First-principles data

Hf3ZrO (P1, triclinic), neutral point defect V_Zr (13-fold site), 30-atom simulation cell, with respect to the elemental phases
functional: PBEsol
formation energy: 2.89 eV

ordered Hf0.75Zr0.25Fe (P4/mmm, tetragonal)
functional: MACE-MPA-0 (machine-learned potential)
shear modulus (Hill average): 76.51 GPa
Young's modulus (Hill average): 195.0 GPa
elastic constant C11: 270.4 GPa
elastic constant C12: 80.32 GPa
elastic constant C13: 80.90 GPa
elastic constant C33: 271.5 GPa

ordered Ga0.625Al0.375As0.875Sb0.125 (Pm, monoclinic), neutral point defect V_As (site 4 of 7), 32 atoms per supercell
functional: r2SCAN
remark: doubtful
net spin moment of the cell: 0.000 μB
largest spin moment on one atom: 0.000 μB

(010)-oriented CaPtGa2 surface (Cmcm, orthorhombic), slab thickness = 5.0 Å
functional: WC
work function: 2.36 eV

Fe8N, (101) film, about 8 Å thick, with Co for the outermost Fe
functional: PBEsol
density of states within about 0.2 eV of the Fermi level: 0.987 states/eV per atom
spin polarisation near the Fermi level: -28.13 %
largest spin moment on one atom: 2.900 μB

(10-10)-oriented Sc2Hf3N4 surface (P-3m1, trigonal), slab thickness = 11.0 Å
functional: WC
calculated band gap: 0.00 eV

Heusler Co2FeSi, point defect Pt_Fe, 25% Pt doping
functional: r2SCAN+rVV10
density of states within about 0.4 eV of the Fermi level: 0.426 states/eV per atom
spin polarisation near the Fermi level: -23.54 %
net spin moment of the cell: 20.77 μB
largest spin moment on one atom: 3.090 μB

B2 YAl
functional: SevenNet-0 (machine-learned potential)
bulk modulus: 61 GPa

CaCdCu4O6 (Pmm2, orthorhombic)
functional: r2SCAN
volume: 12.0 Å³ per atom

monazite-type CaSO4 (P21/c), neutral O vacancy (site 1 of 4), 24-atom cell, from the pure elements
functional: SevenNet-l3i5 (machine-learned potential)
formation energy: 2.91 eV

MgNi2Si2 (I4/mmm, tetragonal), point defect Zn_Si, 1 of 10 replaced
functional: r2SCAN
lattice constant a: 3.792 Å
lattice constant c: 9.656 Å
mean distance from the doped site to its 5 nearest neighbours: 2.381 Å
change in volume per atom: 0.413 %

NaCl-type SrS
functional: r2SCAN+D3(BJ)-ATM
calculated band gap: 2.89 eV
measured: band gap = 4.1 eV